{"compound": "Mg₄Zn₂S₃Se₃", "space_group": "No. 156", "method": "CAM-B3LYP", "computed lowest direct band-gap energy E_dir [eV]": 5.955}
{"compound": "NbCo₂B₂", "space_group": "No. 139", "method": "r2SCAN", "formation energy per atom [eV atom⁻¹]": -0.50}
{"compound": "Zn₂GeSiSb₄", "space_group": "No. 82", "method": "PET-OMAD-S+D3(BJ) (machine-learned potential)", "V/N [Å3/atom]": 26.6}
{"compound": "Ru₂TiMoSi₄", "space_group": "No. 6", "method": "PBEsol", "ΘD (elastic) [K]": 471.2}
{"compound": "Ti₂CuAg₃", "space_group": "No. 187", "system": "-1.5% (112̄0) biaxial strain", "method": "PBEsol", "N(E) within ~0.2 eV of EF [states/eV per atom]": 0.731, "strain energy [meV atom⁻¹]": 5.673, "mean biaxial stress (tension positive) [GPa]": -4.030}
{"compound": "beta-molybdenum digermanide", "method": "rev-vdW-DF2", "computed VBM–CBM gap [eV]": 0.00, "expt.": "MoGe2 (phase not stated): band gap = 0 eV (metallic, no gap)"}
{"compound": "Ag₂HgSnS₂Te₂", "space_group": "No. 42", "method": "r2SCAN", "highest Gamma-point phonon wavenumber of the calculated cell [cm⁻¹]": 295.2}
{"compound": "CdGaAsSe", "space_group": "R3m", "system": "on the lattice of CdGaAsS", "method": "r2SCAN", "computed lowest direct band-gap energy E_dir [eV]": 0.969}
{"compound": "Cd₂ScZn", "space_group": "No. 216", "method": "PBEsol", "V/N [Å3/atom]": 18.6}
{"compound": "LaFe₂Ge₂", "space_group": "No. 139", "system": "uniaxial strain ∥ [100]: +1.6%, transverse dimensions constant", "method": "r2SCAN+SOC", "computed VBM–CBM gap [eV]": 0.00, "expt.": "unstrained LaFe2Ge2 (I4/mmm): band gap = 0 eV (a metal, no gap)"}
{"compound": "ZrTiW4Mo6", "space_group": "C2/m", "system": "on the lattice of ZrTiV4Mo6", "method": "PET-OMat-S (machine-learned potential)", "remark": "without LO-TO splitting", "highest-frequency Γ mode without LO–TO splitting [cm⁻¹]": 311}
{"compound": "BaCu₄As₂", "space_group": "No. 65", "method": "PBEsol", "bulk modulus B [GPa]": 72}
{"compound": "Y2S2Se", "space_group": "Immm", "method": "optB88-vdW", "V/N [Å3/atom]": 27.5}
{"compound": "Sr₂GaO₃H", "space_group": "No. 107", "method": "r2SCAN+D3(BJ)", "electron band mass [m0]": 0.45}
{"compound": "FrRbAg2Te2", "space_group": "P-3m1", "system": "on the lattice of FrKAg2Te2", "method": "r2SCAN", "softest optical mode frequency at q = 0 (negative if unstable) [cm⁻¹]": 39.85}
{"compound": "NaGaI₄", "space_group": "No. 82", "method": "GW (G₀W₀@r2SCAN)", "computed lowest direct band-gap energy E_dir [eV]": 5.520}
{"compound": "In2Al2P3Sb", "space_group": "R3m", "method": "HISS", "V/N [Å3/atom]": 24.8}
{"compound": "ZnVGe", "space_group": "No. 129", "method": "r2SCAN+D3(BJ)-ATM", "formation energy per atom [eV atom⁻¹]": -0.17}
{"compound": "BaScSiF", "space_group": "P4/nmm", "system": "+1.5% biaxial strain in the (100) plane", "method": "HSE06", "V/N [Å3/atom]": 25.8}
{"compound": "Cd₄SSeTe₂", "space_group": "No. 160", "system": "-0.5% (0001) biaxial strain", "method": "PET-MAD-S 1.6 (machine-learned potential)", "V/N [Å3/atom]": 30.8}
{"compound": "VCrB", "space_group": "No. 46", "method": "HSE06", "N(E) within ~0.4 eV of EF [states/eV per atom]": 0.351, "highest Gamma-point phonon wavenumber of the calculated cell [cm⁻¹]": 687.0}
{"compound": "Cd2ZnSe3", "space_group": "I-4m2", "system": "at 1.5 GPa", "method": "HSE06", "computed lowest direct band-gap energy E_dir [eV]": 1.762, "expt.": "Cd2ZnSe3 (alloy, P63mc) at ambient pressure: band gap = 1.99 eV (295 K, photoluminescence)"}
{"compound": "Mg₃V₂O₈ (magnesium orthovanadate)", "space_group": "No. 64", "system": "+2.4% [001] uniaxial strain", "method": "PBEsol", "static εr": 9.7, "expt.": "unstrained Mg3V2O8 (orthorhombic, Cmce): static permittivity = 9.1 (ceramic, microwave frequency, sintered at 1050 C)"}
{"compound": "CSi9", "space_group": "I-4", "method": "PBEsol", "C13 [GPa]": 74.49, "C33 [GPa]": 183.6, "C44 [GPa]": 88.89, "ν (Hill average)": 0.229, "empirical-model Hv [GPa]": 10.90, "vL (polycrystal) [km/s]": 9.062}